Computed values

Within DFT-PBEsol, NdTeSe<sub>2</sub>O (space group P4/nmm, #129) is found to have a theoretical density of 6.719 g cm⁻³, an average distance from each atom to its closest neighbor of 2.536 Å, a lattice parameter a of 4.049 Å, a cell length c of 13.44 Å and a mean distance d<sub>avg</sub> of the 4 nearest atoms from the Nd site of 2.326 Å.

Within r²SCAN+rVV10, A-type Y2O3 (space group P-3m1) is found to have a V/N of 13.4 Å³/atom. As measured, Y2O3 (Ia-3) has a volume of 14.89 Å³/atom (diffraction).

Within DFT-PBEsol, Na2LaBiTeS3 (space group Pm) is found to have an ε<sub>s</sub> of 24.6.

SrLaAuSTe2 (space group Cmcm) (+1.6% biaxial strain in the (001) plane) was studied in DFT-r2SCAN (remark: doubtful), where its ⟨ε<sub>∞</sub>⟩ equals 8.224 and its long-wavelength refractive index n<sub>∞</sub> averaged over polarisation directions equals 2.868.